ordered CdS0.8Te0.2 (space group I-4m2) by GGA-PBEsol => volume 26.5 Å3/atom
ZrCl, 2D form, isotropic in-plane strain of -0.8% by r²SCAN (remark: without LO-TO splitting) => highest-frequency Γ mode without LO–TO splitting 311 1/cm
Hf3Zr2C2N3 (space group R3m), +1.6% isotropic strain within the (0001) plane by GGA-PBE => lattice strain perpendicular to the (0001) planes -0.956 %
Hf2ZrSnS8 (space group P2/m), +3.6% (001) biaxial strain, out-of-plane dimension fixed by PBE+D3(BJ) => ⟨dNN⟩ 2.579 angstrom, smallest first-neighbour distance of hafnium 2.575 angstrom, longest Hf bond length in the first coordination shell 2.584 angstrom
PbCdSeTe (space group Amm2) by GGA-PBEsol => a 5.875 angstrom, lattice constant b 6.150 angstrom, c lattice constant 6.348 angstrom, volumetric mass density 7.620 g/cm^3, ⟨dNN⟩ 2.829 angstrom, smallest first-neighbour distance of lead 2.938 angstrom
HfSiO4 (space group P21) by MACE-MPA-0 (machine-learned potential) => volume 23.4 Å3/atom; vs expt.: HfSiO4 (I41/amd): volume = 10.73 Å³/atom (diffraction)
W2MoS3Se3, 2D form by GGA-PBE => a 3.251 angstrom, lattice constant b 16.86 angstrom, ⟨dNN⟩ 2.456 angstrom, z_max − z_min of the atomic positions 3.484 angstrom
Pb2SnTiO6 (space group Pmm2) by GGA-PBEsol => volume 13.2 Å3/atom
willemite-II Si3N4 (space group I-43d) by LDA => polycrystalline shear modulus in the Voigt-Reuss-Hill approximation 151.7 GPa, Hill Young's modulus EH 381.7 GPa, energy relative to the P63/m phase 67.48 meV atom⁻¹; vs expt.: Si3N4 (hexagonal): Young's modulus = 310 GPa; Si3N4 (β, P63/m): shear modulus = 126 GPa (ceramic, isotropic polycrystal)
Pb2ZrSnO6 (space group Fm-3m), at 7.5 GPa by CHGNet 0.3.0 (machine-learned potential) => volume 13.9 Å3/atom
zinc-blende HgSe (space group F-43m) by r²SCAN => isotropic Poisson ratio (VRH) 0.374, vL (polycrystal) 2.953 km/s, polycrystalline shear wave velocity 1.325 km/s, Debye temperature from elastic wave velocities 143.7 K; vs expt.: Poisson's ratio = 0.361 (isotropic average of measured elastic constants), Debye temperature = 152 K (zinc blende, from elastic constants)
K4ZnP2 (space group R-3m), +1% isotropic strain within the (0001) plane by GGA-PBEsol => total energy per atom referenced to zero strain 0.835 meV atom⁻¹, avg. in-plane stress (+ = tension) 0.395 GPa